With DFT-r2SCAN, we obtain for TaVRu [I4mm] (remark: the magnetic order is undecided) a net magnetization of 0.00 Bohr magnetons per atom.
With GLLB-SC, we obtain for ilmenite-type MgGeO3 [R-3] a theoretical difference between the direct and fundamental band gaps (GLLB-SC) of 0.08 eV.
With DFT-r2SCAN, we obtain for orthorhombic TcY3 [Pnma, orthorhombic] a formation enthalpy of -0.06 eV per atom.
With DD-r2SCANH with spin-orbit coupling, we obtain for orthorhombic AlGaN2 [Pmn2_1, orthorhombic] a bandgap difference (lowest direct − fundamental, DD-r2SCANH) of 0.06 eV.
With DFT-HSE06, we obtain for monoclinic K2PdF4 (potassium tetrafluoropalladate(II)) [C2/m, monoclinic] a theoretical direct gap Eg^dir of 4.44 eV.
Calculations on tetragonal Pb3BaSe4 [I4/mmm, tetragonal] with r2SCAN+rVV10 yield a net magnetization of 0.00 Bohr magnetons per atom.
Calculations on monoclinic Hf2SeBr5 [Cm, monoclinic] with r2SCAN, from the Fermi surface yield a mean plasma frequency of 1.96 eV.
Calculations on berlinite (aluminum phosphate) with r2SCAN, of the electrons alone, at long wavelengths yield a n of 1.524 and a linear birefringence of 0.009. Measurements on it find a refractive index of 1.524 (berlinite, mean of ordinary and extraordinary indices, wavelength not clearly stated).
Calculations on LuGe2 [Cmcm] with r2SCAN+rVV10 yield a volume per atom of 19.6 Å3/atom.
Calculations on hexagonal BaKP [P6_3/mmc, hexagonal] with r2SCAN+rVV10 (remark: without LO-TO splitting) yield a top zone-centre optical mode of 189 1/cm.
Calculations on orthorhombic RuNa2ONBr5 [Pmn2_1, orthorhombic] (spin-unpolarized) with r2SCAN+rVV10 yield a formation enthalpy of -0.94 eV per atom.
Calculations on tetragonal ZnLa2O2S2 [P4_2/nmc, tetragonal] with DFT-r2SCAN yield a mass per unit volume of 5.40 g/cm³, an energy relative to the most stable decomposition products of 52 meV atom⁻¹ and an E_coh of 5.69 eV per atom.
With DFT-PBE, we obtain for orthorhombic Ta3Sn2CsO10 [Amm2, orthorhombic] a mass per unit volume of 7.10 g/cm³ and an E_coh of 6.27 eV per atom.
Calculations on hexagonal PtBaSb [P6_3/mmc, hexagonal] with r2SCAN+rVV10 yield a mass per unit volume of 8.56 g/cm³, an E_coh of 4.78 eV per atom and an electronic DOS g(EF) of 0.896 per eV per atom.
With DFT-PBE, we obtain for TlSbS2 [C2/c] a net magnetization of 0.00 Bohr magnetons per atom.
Calculations on SrZnO2 [Pnma] with r2SCAN, at 300 K with vibrations yield a r2SCAN volume at 300 K including vibrational effects of 13.94 Å3/atom. Measurements on it find a volume of 13.90 Å³/atom (diffraction).
With DFT-r2SCAN, we obtain for CrP [Pnma] a maximum local magnetic moment of 2.32 Bohr magnetons, a magnetisation μ0M of 0.00 T, a magnitude of the spin polarization at the Fermi level of 0.0 % and an energy change from FM to the most stable non-FM ordering of -70 meV per magnetic atom.
Calculations on orthorhombic AlCu3 [Pmmn, orthorhombic] (wavelength: 1240, thickness: 10) with r2SCAN, from the optical spectrum yield a free-carrier plasma frequency ωp of 8.16 eV.
With r2SCAN+rVV10, we obtain for AgTeO2(NO3) [Pbcn] a theoretical band gap of 2.42 eV.
Calculations on orthorhombic NiLuGe2 [Cmcm, orthorhombic] with DFT-r2SCAN yield a mass per unit volume of 9.30 g/cm³, an energy relative to the most stable decomposition products of 27 meV atom⁻¹, an E_coh of 4.82 eV per atom and an electronic DOS g(EF) of 0.35 per eV per atom.
With r2SCAN+rVV10, we obtain for SrIrH7 [Cmcm] a mass per unit volume of 5.47 g/cm³, an energy relative to the most stable decomposition products of 14 meV atom⁻¹ and an E_coh of 3.30 eV per atom.
Calculations on hexagonal ZnRa2Si [P6_3/mmc, hexagonal] with linear response in PBEsol yield a total EPC strength of 0.35.
With DFT-r2SCAN, we obtain for rhombohedral Ti5La5NaO18 [R3, rhombohedral] a bulk modulus of 169 GPa.
Calculations on orthorhombic BeReHfB [Amm2, orthorhombic] with DFT-r2SCAN yield a ρph(300 K) along the best-conducting direction (r2SCAN) of 22.11 μΩ cm, a r2SCAN electrical resistivity anisotropy ratio (max/min) of 2.39, a phonon contribution to the resistivity at 77 K (Ziman formula, r2SCAN meta-GGA) of 3.44 μΩ cm, a temperature coefficient of the phonon-limited resistivity at 300 K of 0.42 % per K, a Drude relaxation time at 300 K (r2SCAN) of 38.6 fs and a plasma energy ħω_p (r2SCAN) of 2.12 eV.
Calculations on rhombohedral Ga2MgTe2S2 [R-3m, rhombohedral] with r2SCAN+rVV10 yield a net magnetization of 0.00 Bohr magnetons per atom.
With DFT-r2SCAN, we obtain for CoNiBeSi [P4/nmm] a maximum local magnetic moment of 0.71 Bohr magnetons, a magnetisation μ0M of 0.22 T, a magnitude of the spin polarization at the Fermi level of 27 % and an energy change from FM to the most stable non-FM ordering of 27 meV per magnetic atom.
Calculations on monoclinic GaNbO4 (gallium niobate) [C2/m, monoclinic] with DFT-r2SCAN yield a theoretical band gap of 4.05 eV.
With r2SCAN+rVV10, we obtain for Cs3Au3Sb2 [R-3m] a theoretical direct gap Eg^dir of 1.55 eV.
Calculations on orthorhombic SiSe2 (silicon diselenide) [Pna2_1, orthorhombic] with r2SCAN+rVV10, averaged at 300 K yield an average hole effective mass of 1.12 m₀.
With linear response in PBEsol, we obtain for orthorhombic ZnPtHf [Cmcm, orthorhombic] a total EPC strength of 0.57.
With DFT-r2SCAN, we obtain for rhombohedral ZrInS2 [R3m, rhombohedral] a volume per atom of 23.5 Å3/atom.
Calculations on ZnTe (zinc telluride) with DD-RSH-CAM with spin-orbit coupling yield a theoretical smallest vertical gap relative to the band gap Eg, both from DD-RSH-CAM of 0.00 eV.